compound, space group, case, experiment, theory, remark, result
HfAu₂, I4/mmm, -, -, rev-vdW-DF2, -, magnetic moment 0.0 Bohr magnetons per atom
Ba₃GeS₅, Pnma, on the r2SCAN+rVV10 structure, "band gap = 3.0 eV (orthorhombic, single crystal)", HSE06 with spin-orbit coupling, -, calculated energy gap 3.2 eV
hexagonal hafnium diboride, -, -, "formation enthalpy = -80 kcal/mol, or -1.16 eV/atom (298 K)", DFT (r2SCAN), -, ΔHf -1.1 eV/atom
dreyerite (bismuth vanadate), -, -, -, revPBE+D3, -, calculated energy gap 2.6 eV
C14 ScFe2, P63/mmc, -, -, LAK, -, spin moment of scandium 0.83 μ_B; spin moment of iron 2.87 μ_B
orthorhombic iodine, -, -, -, RPBE, it relaxed far from the starting structure, high-frequency dielectric constant 5.60
Sr₂SnSe₅, P2₁2₁2, -, "a = 12.057, b = 16.583, c = 8.639 Å (293 K, diffraction, on the paper's own axes)", MS2, -, unit-cell edge length a 12.160 Å; b lattice parameter 16.586 Å; unit cell dimension c 8.657 Å
Rb₅Li₆B₁₁O₂₂, C2, -, "volume = 12.34 Å³/atom (153 K, diffraction)", B3LYP, -, cell volume per atom 13 A^3/atom
PrFe₄P₁₂, Im3̄, -, -, HSE06+D3, -, orientation-averaged shear modulus G 144 GPa; polycrystalline Young's modulus E 343 GPa; polycrystalline Poisson's ratio ν 0.194; elastic constant C11 393 GPa; elastic constant C12 84.4 GPa; elastic constant C13 84.4 GPa
zinc-blende cadmium telluride, -, -, "zone-centre TO phonon = 141 cm⁻¹ (zincblende, approximate, fundamental infrared lattice vibration)", vdW-DF3-opt2, -, νTO(Γ) 138 cm⁻¹
Ba2BiInS5, Cmc21, -, -, HSEsol, -, calculated lowest direct bandgap 2.76 eV
α-alumina, -, -, "longitudinal speed of sound = 11000 m/s, or 11 km/s (sapphire, single crystal), transverse speed of sound = 6.12 km/s (corundum, slower of two shear branches), Debye temperature = 980 K (sapphire, approximate, synthetic sapphire)", revPBE, -, longitudinal sound speed cl 10.4 km/s; shear sound velocity 6.07 km/s; Debye temperature 964 K
cubic barium stannate, Pm3̄m, -, "band gap = 3.0 eV (cubic perovskite, indirect, approximate)", DFT-PBEsol, -, calculated energy gap 0.9 eV
rhombohedral bismuth telluride, -, -, "a = 4.385, c = 30.483 Å (tellurobismuthite)", r²SCAN-L, -, unit-cell edge length a 4.421 Å; unit cell dimension c 32.886 Å
Cs₂Hg₆S₇, P4₂nm, -, "a = 13.958, c = 4.159 Å (tetragonal)", BLYP, -, unit-cell edge length a 14.797 Å; unit cell dimension c 4.374 Å
tetrapotassium hexaniobate (K₄Nb₆O₁₇), Pna2₁, -, volume = 15.55 Å³/atom (diffraction), DFT (LDA), -, cell volume per atom 15 A^3/atom
KEuSiS₄, P2₁, -, -, DFT (r2SCAN), -, unit-cell edge length a 6.569 Å; b lattice parameter 6.721 Å; unit cell dimension c 8.583 Å; lattice angle β 107.27 degrees
antifluorite Na2S, Fm-3m, -, volume = 23.39 Å³/atom (diffraction), DFT (r2SCAN), -, cell volume per atom 23 A^3/atom
FeGe(OH)₆, P1, -, -, r²SCANh, "in the model cell's axes, which needn't be the real crystal's", elastic constant C11 166 GPa; elastic constant C12 38.7 GPa; elastic constant C13 42.4 GPa; elastic constant C33 181 GPa; elastic constant C44 40.0 GPa; elastic constant C66 43.0 GPa
β-yttrium fluoride, -, -, formation enthalpy = -1718 kJ/mol (at 298 K), "PET-MAD (a learned potential that was trained on r²SCAN), at its own relaxed structure and not DFT's", -, ΔHf -4.5 eV/atom
niobium tin carbide MAX phase, P6₃/mmc, -, -, optB86b-vdW, -, ΔHf -0.5 eV/atom
wurtzite CdS, P63mc, -, volume = 25.12 Å³/atom (diffraction), revPBE, -, cell volume per atom 27 A^3/atom
erbium monosilicide (ErSi), Cmcm, -, volume = 20.49 Å³/atom (diffraction), DFT-PBEsol, -, cell volume per atom 20 A^3/atom
tetragonal spinel lithium zinc niobate, -, -, -, RPBE, -, high-frequency dielectric constant 4.44